With DFT (r2SCAN), we obtain for Ni4Se3O (I-42m) a density of states N(E) averaged over approximately E_F ± 0.4 eV of 0.807 states/eV per atom and an ω_max(Γ) of the simulation cell of 418.7 cm-1.
Calculations on Cd6SeTe5 (Pmm2) with hybrid DFT (HSE06) yield a cell volume per atom of 34.2 Å3/atom.
Calculations on Sc2HfO2 (Immm) (cell parameters taken from Sc2HfN2) with DFT (r2SCAN) yield a density of states N(E) averaged over approximately E_F ± 0.2 eV of 0.675 states/eV per atom.
Calculations on Ga3PAs2 (P3m1) with PBEsol on HSE06 bands + spin-orbit coupling yield a 300 K electron mobility averaged over x, y and z of 4168 cm² V⁻¹ s⁻¹, a basal-plane electron mobility at room temperature of 4290 cm² V⁻¹ s⁻¹, a 300 K electron mobility along the crystallographic c-axis of 3924 cm² V⁻¹ s⁻¹, a μ_e along the stress axis at room temperature of 3924 cm² V⁻¹ s⁻¹, an electron mobility μ_e at room temperature averaged over directions normal to the stress axis of 4290 cm² V⁻¹ s⁻¹ and an isotropically averaged hole mobility (T = 300 K) of 532.1 cm² V⁻¹ s⁻¹.
Calculations on SrY2Se4 (Fd-3m) with DFT-PBEsol yield an E_f of -1.88 eV atom⁻¹.
With DFT (r2SCAN), we obtain for YScAl2N4 (P2/m) a cell volume per atom of 10.6 Å3/atom.
With DFT-PBEsol, we obtain for MgZn5Te2Se4 (Cm) a cell volume per atom of 24.8 Å3/atom.
Experiment gives LaSF (P4/nmm) a volume of 19.09 Å³/atom (diffraction). Calculations on LaSF (lanthanum sulfofluoride) (P-6m2) with DFT (LDA) yield a cell volume per atom of 18.9 Å3/atom.
With DFT-PBEsol, we obtain for SrScGa (P4/nmm) a bulk modulus K of 40 GPa.
With DFT (r2SCAN), we obtain for Na4AuI2Cl (P2/m) a cell volume per atom of 29.0 Å3/atom.
With hybrid DFT (HSE06), we obtain for ZnHgTe2 (P3m1) (-1.5% (11-20) biaxial strain) a calculated minimum direct band gap of 0.747 eV, a strain energy per atom of 3.614 meV/atom and an avg. in-plane stress (+ = tension) of -1.139 GPa.
Calculations on PbRuTeO6 (P312) (at 10 GPa) with DFT (LDA) yield a total magnetic moment per atom of 0.22 μB/atom.
Experimentally, Sc2O2S (P63/mmc) has a volume of 13.43 Å³/atom (diffraction). Calculations on Sc2O2S (scandium oxysulphide) (Immm) with DFT (LDA) yield a cell volume per atom of 14.9 Å3/atom.
With MACE-MPA-0 (machine-learned potential), we obtain for LaBiAl2O6 (R3) (+2% biaxial strain in the (0001) plane) a strain energy per atom of 10.75 meV/atom and an avg. in-plane stress (+ = tension) of 7.337 GPa.
Calculations on V3Pd2 (I4/mmm) with PET-MAD-S 1.6 (machine-learned potential) yield a c44 of 66.07 GPa, a polycrystalline Poisson's ratio ν (Hill average) of 0.354, a polycrystalline longitudinal elastic wave velocity v_l of 5.233 km s⁻¹, a polycrystalline transverse sound velocity of 2.490 km s⁻¹ and a θ_D from elastic constants of 346.6 K.
With PET-MAD-S 1.6 (machine-learned potential), we obtain for W2TiSi2C5 (P3m1) a cell volume per atom of 11.8 Å3/atom.
With PET-OMat-S (machine-learned potential), we obtain for HfRu4Zn2Ge (P4/mmm) (remark: without LO-TO splitting) an ω_max(Γ) of 251 cm-1.
Calculations on K2Ag2ZrSe4 (C2/m) with AK13 (remark: doubtful) yield a mean electronic dielectric constant ε_∞ of 6.509 and a zero-frequency electronic refractive index (directional average) of 2.551.
With MACE-MPA-0+D3(BJ) (machine-learned potential), we obtain for Ba4Hf3O10 (I4/mmm) (at 8 GPa) a cell volume per atom of 14.8 Å3/atom.
Calculations on La2NiInC (P4/mmm) with r2SCAN+rVV10 yield a density of states N(E) averaged over approximately E_F ± 0.2 eV of 0.863 states/eV per atom.
With DFT (r2SCAN), we obtain for Ba4Cd2Bi3As (Cm) a density ρ of 6.373 g/cc, a mean nearest-neighbour (NN) spacing of 3.118 Å, a unit cell dimension a of 18.19 Å, a lattice parameter b of 4.912 Å, a c-axis lattice parameter of 8.607 Å and an interaxial angle β in the conventional cell of 90.49 °.
Calculations on In6AlAs6P (R3m) with DFT (r2SCAN) yield a density ρ of 5.207 g/cc, a mean nearest-neighbour (NN) spacing of 2.579 Å, a unit cell dimension a of 4.255 Å, a c-axis lattice parameter of 72.99 Å and an average of the 4 shortest interatomic distances from the P site of 2.532 Å.
Experimentally, unstrained BN (hexagonal, P63/mmc) has a band gap of 6.4 eV (approximate). Calculations on w-boron nitride (uniaxial strain ε = -1.2% along [1-100]) with B3LYP yield a calculated band gap of 7.27 eV.
With PBEsol+D3(BJ), we obtain for InGa3P2Sb2 (Pm) (uniaxial strain ∥ [100]: -4.5%, transverse dimensions constant) a density of states N(E) averaged over approximately E_F ± 0.2 eV of 0.065 states/eV per atom.
With hybrid DFT (HSE06), we obtain for NiCu2 (I4/mmm) (-2.4% uniaxial strain along [110]) a cell volume per atom of 11.3 Å3/atom.
Calculations on SrCaPt3Zn (R3m) (at 15 GPa) with revTPSS yield a density of states N(E) averaged over approximately E_F ± 0.2 eV of 0.256 states/eV per atom.
Calculations on Mg2Sc3AlO8 (R-3m) with DFT (r2SCAN) yield an isotropic average of the lattice thermal conductivity tensor at room temperature of 19.98 W/m-K, a basal-plane (⊥ c) lattice thermal conductivity at room temperature of 20.38 W/m-K, a κ_L,c(300 K) of 19.17 W/m-K and an orientation-averaged phonon thermal conductivity at room temperature for isotopically pure material of 20.09 W/m-K.
In experiments on unstrained ZnS (4H, P63mc), the band gap is 3.85 eV. With DFT (r2SCAN), we obtain for 4H-zinc monosulfide (uniaxial strain ε = -2.4% along [11-20]) a calculated minimum direct band gap of 2.667 eV.
Calculations on CdZn2S3 (I-4m2) with DFT (LDA) yield a cell volume per atom of 20.5 Å3/atom.
Calculations on Cu4Zr2Se5S (Cm) with DFT-PBEsol yield an E_f of -0.78 eV atom⁻¹.
Calculations on Ni2AuIn2 (P3m1) with SCAN (remark: doubtful: it includes the strain energy of another functional's geometry) yield an E_f of -0.19 eV atom⁻¹.
Calculations on La2AsSe (P4/mmm) with hybrid DFT (HSE06) yield a density of states N(E) averaged over approximately E_F ± 0.2 eV of 0.286 states/eV per atom and a mean carrier speed at the Fermi energy of 8.825 10⁵ m/s.